First-principles data

Within PBEsol, ordered Ni3Ge0.5Si0.5 (space group P4/mmm) (under biaxial strain of -2.4% in the (001) plane) is found to have a lattice constant a of 3.410 Å, a lattice constant c of 7.163 Å, a density of 9.029 g/cm³, a mean distance to the nearest neighbour of 2.411 Å, a shortest distance from Ge to its first shell of neighbours of 2.411 Å and a longest distance from Ge to its first shell of neighbours of 2.505 Å.
Co5Pd3 (space group P-6m2) (+1% uniaxial strain parallel to [0001]) was studied in PBE, where its lattice constant a equals 2.633 Å, its lattice constant c equals 17.05 Å, its density equals 9.962 g/cm³, its mean distance to the nearest neighbour equals 2.533 Å, its shortest distance from Co to its first shell of neighbours equals 2.467 Å and its longest distance from Co to its first shell of neighbours equals 2.635 Å.
BaZrPI (space group R3m) (under biaxial strain of -0.8% in the (10-10) plane) was studied in PBEsol, where its lattice constant a equals 4.086 Å, its lattice constant c equals 23.41 Å, its density equals 5.736 g/cm³, its mean distance to the nearest neighbour equals 2.827 Å, its shortest distance from I to its first shell of neighbours equals 3.104 Å and its longest distance from I to its first shell of neighbours equals 3.122 Å.
MnTe (space group P6_3/mmc) (under biaxial strain of +2.4% in the (0001) plane) was studied in LDA, where its lattice constant a equals 4.052 Å, its lattice constant c equals 5.027 Å, its density equals 8.482 g/cm³, its mean distance to the nearest neighbour equals 2.584 Å, its shortest distance from Mn to its first shell of neighbours equals 2.513 Å and its longest distance from Mn to its first shell of neighbours equals 2.656 Å. Experimentally, unstrained MnTe (hexagonal, P63/mmc) has a density of 6 g/cm³ (298 K).
Within PBEsol, ordered Na0.5Li0.5CuSe (space group P4mm) (+1.5% uniaxial strain parallel to [001]) is found to have a lattice constant a of 3.901 Å, a lattice constant c of 6.881 Å, a density of 4.995 g/cm³, a mean distance to the nearest neighbour of 2.606 Å, a shortest distance from Li to its first shell of neighbours of 2.786 Å and a longest distance from Li to its first shell of neighbours of 3.345 Å.
Within PBEsol, Hf2TiN2O (space group I4/mmm) (at 8 GPa) is found to have a lattice constant a of 3.107 Å, a lattice constant c of 13.04 Å, a density of 11.84 g/cm³, a mean distance to the nearest neighbour of 2.153 Å, a shortest distance from N to its first shell of neighbours of 2.140 Å and a longest distance from N to its first shell of neighbours of 2.215 Å.
ordered WS1.75Se0.25 (space group P3m1) (under biaxial strain of +1.6% in the (0001) plane) was studied in PBE+D3(BJ), where its lattice constant a equals 3.220 Å, its lattice constant c equals 24.32 Å, its density equals 7.901 g/cm³, its mean distance to the nearest neighbour equals 2.429 Å, its shortest distance from W to its first shell of neighbours equals 2.413 Å and its longest distance from W to its first shell of neighbours equals 2.530 Å.
Cs2PtC2 (space group P-3m1) was studied in r²SCAN, where its lattice constant a equals 5.703 Å, its lattice constant c equals 5.213 Å, its density equals 5.485 g/cm³, its mean distance to the nearest neighbour equals 2.236 Å, its shortest distance from C to its first shell of neighbours equals 1.269 Å and its longest distance from C to its first shell of neighbours equals 1.269 Å. When Cs2PtC2 (P-3m1) is measured, a = 5.63, c = 5.229 Å (diffraction).
Al2AsSb (space group P-4m2) was studied in PBE, where its lattice constant a equals 4.227 Å, its lattice constant c equals 5.972 Å, its density equals 3.901 g/cm³ and its mean distance to the nearest neighbour equals 2.557 Å.
InAlO3 (space group P63/mmc) (+2% biaxial strain in the (0001) plane) was studied in PBEsol, where its lattice constant a equals 3.320 Å, its lattice constant c equals 11.69 Å, its density equals 5.653 g/cm³, its mean distance to the nearest neighbour equals 1.941 Å, its shortest distance from O to its first shell of neighbours equals 1.868 Å and its longest distance from O to its first shell of neighbours equals 1.917 Å.
Within PBEsol, langasite-type Sr3Ga3Si2TaO14 is found to have a lattice constant a of 8.283 Å, a lattice constant c of 5.067 Å, a density of 5.147 g/cm³ and a mean distance to the nearest neighbour of 1.838 Å. In the lab, it shows a = 8.293, c = 5.077 Å (single crystal, single-crystal X-ray diffraction) and a density of 5.12 g/cm³ (langasite type, single crystal, 298 K).
ordered InP0.5As0.25Sb0.25 (space group Pmm2) was studied in PBEsol, where its lattice constant a equals 4.301 Å, its lattice constant b equals 8.626 Å, its lattice constant c equals 6.092 Å, its density equals 5.274 g/cm³ and its mean distance to the nearest neighbour equals 2.608 Å.
VNbCN (space group P3m1) was studied in PBE, where its lattice constant a equals 2.949 Å, its lattice constant c equals 5.276 Å, its density equals 7.097 g/cm³ and its mean distance to the nearest neighbour equals 2.122 Å.
ordered TiNiGe0.5Si1.5 (space group Pm) was studied in PBE, where its lattice constant a equals 5.911 Å, its lattice constant b equals 2.905 Å, its lattice constant c equals 6.577 Å, its density equals 5.442 g/cm³, its mean distance to the nearest neighbour equals 2.417 Å and its β of the conventional cell equals 90.42 °.
Within PBEsol, shandite-type Pd3Pb2S2 (-2% uniaxial strain parallel to [11-20]) is found to have a lattice constant a of 5.952 Å, a lattice constant c of 13.88 Å, a density of 9.472 g/cm³, a mean distance to the nearest neighbour of 2.493 Å, a shortest distance from Pd to its first shell of neighbours of 2.335 Å and a longest distance from Pd to its first shell of neighbours of 2.339 Å. Experimentally, unstrained Pd3Pb2S2 (laflammeite, monoclinic) has a density of 9.41 g/cm³ (natural mineral, calculated from X-ray cell).
ScCu2InO4 (space group C2/m) (under biaxial strain of -0.75% in the (001) plane) was studied in PBEsol, where its lattice constant a equals 11.47 Å, its lattice constant b equals 3.229 Å, its lattice constant c equals 5.699 Å, its density equals 5.584 g/cm³, its mean distance to the nearest neighbour equals 1.890 Å and its shortest distance from O to its first shell of neighbours equals 1.806 Å.
Within PBE, TiGeSi (space group Fdd2) is found to have a lattice constant a of 4.936 Å, a lattice constant b of 8.697 Å, a lattice constant c of 8.467 Å, a density of 5.430 g/cm³, a mean distance to the nearest neighbour of 2.594 Å and a shortest distance from Ti to its first shell of neighbours of 2.594 Å.
Within PBEsol, PbRuAs2 (space group R3m) (at 4 GPa) is found to have a lattice constant a of 4.030 Å, a lattice constant c of 20.13 Å, a density of 8.062 g/cm³, a mean distance to the nearest neighbour of 2.425 Å and a mean distance from the As site to its first shell of neighbours of 2.332 Å.
Within PBE, La11MnNi3Ge6 (space group Cm) is found to have a lattice constant a of 18.68 Å, a lattice constant b of 4.378 Å, a lattice constant c of 14.19 Å and a β of the conventional cell of 105.8 °.
Within PBE, Ga5AlP6 (space group Cm) (-1% uniaxial strain parallel to [010]) is found to have a lattice constant a of 12.92 Å, a lattice constant b of 3.855 Å, a lattice constant c of 11.05 Å, a density of 3.748 g/cm³, a mean distance to the nearest neighbour of 2.375 Å and a shortest distance from P to its first shell of neighbours of 2.372 Å.
Within PBE, ordered Hg0.25Zn0.75Te (space group P3m1) is found to have a lattice constant a of 4.439 Å, a lattice constant c of 14.66 Å, a density of 6.021 g/cm³ and a mean distance to the nearest neighbour of 2.702 Å.
Within PBEsol, Na2Nb3S6 (space group R32) (+1% uniaxial strain parallel to [0001]) is found to have a lattice constant a of 5.780 Å, a lattice constant c of 43.61 Å, a density of 4.084 g/cm³, a mean distance to the nearest neighbour of 2.534 Å, a shortest distance from Nb to its first shell of neighbours of 2.464 Å and a longest distance from Nb to its first shell of neighbours of 2.476 Å.
CuSn5O6 (space group P4mm) (+1.2% biaxial strain in the (001) plane) was studied in rev-vdW-DF2, where its lattice constant a equals 3.888 Å, its lattice constant c equals 13.77 Å, its density equals 6.008 g/cm³, its mean distance to the nearest neighbour equals 2.184 Å, its shortest distance from O to its first shell of neighbours equals 1.971 Å and its longest distance from O to its first shell of neighbours equals 2.275 Å.
Hf2ZrS6 (space group P-3m1) (+1.5% uniaxial strain parallel to [1-100]) was studied in PBE+D3(BJ), where its lattice constant a equals 3.655 Å, its lattice constant c equals 17.21 Å, its density equals 5.391 g/cm³, its mean distance to the nearest neighbour equals 2.547 Å, its shortest distance from S to its first shell of neighbours equals 2.543 Å and its longest distance from S to its first shell of neighbours equals 2.566 Å.
Within PBE, rodolicoite (FePO4) (remark: not the ground state) is found to have a lattice constant a of 5.200 Å, a lattice constant c of 11.50 Å, a density of 2.790 g/cm³ and a mean distance to the nearest neighbour of 1.602 Å. As measured, FePO4 (P3121) has a = 5.04 Å (quartz type (C8)) and a density of 3.05 g/cm³ (α).
Within PBE+U, Rb2Fe3HfF12 (space group C2/m) is found to have a lattice constant a of 12.98 Å, a lattice constant b of 7.519 Å, a lattice constant c of 7.887 Å and a β of the conventional cell of 123.3 °.
ordered PtNiSi0.5Ge1.5 (space group Pm) (under biaxial strain of -1% in the (001) plane) was studied in PBEsol, where its lattice constant a equals 5.385 Å, its lattice constant b equals 3.521 Å, its lattice constant c equals 6.012 Å, its density equals 10.98 g/cm³, its mean distance to the nearest neighbour equals 2.359 Å and its shortest distance from Ni to its first shell of neighbours equals 2.260 Å.
Within LDA, Fe2Co5 (space group I4/mmm) (remark: doubtful) is found to have a lattice constant a of 2.391 Å, a lattice constant c of 23.86 Å, a density of 9.894 g/cm³, a mean distance to the nearest neighbour of 2.382 Å, a shortest distance from Fe to its first shell of neighbours of 2.376 Å and a longest distance from Fe to its first shell of neighbours of 2.400 Å.
TiO2-II (space group Pbcn) (under biaxial strain of -3% in the (010) plane) was studied in PBE, where its lattice constant a equals 4.445 Å, its lattice constant b equals 5.760 Å, its lattice constant c equals 4.783 Å, its density equals 4.332 g/cm³, its mean distance to the nearest neighbour equals 1.861 Å and its shortest distance from O to its first shell of neighbours equals 1.861 Å. Experiment gives TiO2 (Pbcn) a = 4.531, b = 5.501, c = 4.906 Å (powder, on the paper's own axes). Experiment gives unstrained TiO2 (srilankite, Pbcn) a density of 4.37 g/cm³.
LiCoPtO4 (space group Imma) was studied in PBE+U, where its lattice constant a equals 5.741 Å, its lattice constant b equals 6.133 Å and its lattice constant c equals 8.396 Å.
Within PBEsol, Al4O5 (space group Cmcm) (at 5 GPa) is found to have a lattice constant a of 2.977 Å, a lattice constant b of 10.02 Å, a lattice constant c of 11.98 Å, a density of 3.494 g/cm³, a mean distance to the nearest neighbour of 1.812 Å and a shortest distance from Al to its first shell of neighbours of 1.752 Å.
Ga3P2As (space group Cc) (under biaxial strain of -2% in the (001) plane) was studied in PBEsol, where its lattice constant a equals 6.611 Å, its lattice constant b equals 11.45 Å, its lattice constant c equals 6.786 Å, its density equals 4.729 g/cm³, its mean distance to the nearest neighbour equals 2.339 Å and its shortest distance from Ga to its first shell of neighbours equals 2.321 Å.